Simulation summary

Within N12, B2 FeSi (-0.5% uniaxial strain along [001]) is found to have a cell volume per atom of 10.5 Å³ per atom. CuZnO2 in I41/amd was studied in PBEsol (remark: doubtful), where its cell volume per atom equals 9.5 Å³ per atom. Within PBEsol, CdGeTeO6 in P312 is found to have a cell volume per atom of 12.0 Å³ per atom. Be2Mg3Se4Te in Imm2 was studied in r2SCAN, where its cell volume per atom equals 23.4 Å³ per atom. antiperovskite Sc3InN in Pm-3m (at 4.5 GPa) was studied in PET-OMAD-S (machine-learned potential), where its cell volume per atom equals 16.6 Å³ per atom. As measured, Sc3InN (Pm-3m) at ambient pressure has a volume of 17.60 Å³/atom (diffraction). Within HISS+SOC, fluorite-type Sn2Pt in Fm-3m (-0.75% biaxial strain in the (111) plane) is found to have a cell volume per atom of 22.0 Å³ per atom. Measurements on unstrained Sn2Pt (Fm-3m) find a volume of 22.25 Å³/atom (diffraction). Within r2SCAN+D4, Bi2Zn3S2Cl8 in C2/m is found to have a cell volume per atom of 23.7 Å³ per atom. GaZn2AgSe4 in Pm was studied in r2SCAN, where its cell volume per atom equals 24.0 Å³ per atom.